{"compound": "petzite Ag3AuTe2", "method": "r2SCAN+rVV10", "volume per atom [Å³ per atom]": 23.2, "experiment": "volume = 23.30 Å³/atom (diffraction)"}
{"compound": "DyCuW2O8", "space_group": "P-1, #2", "method": "r²SCAN", "volume per atom [Å³ per atom]": 12.8}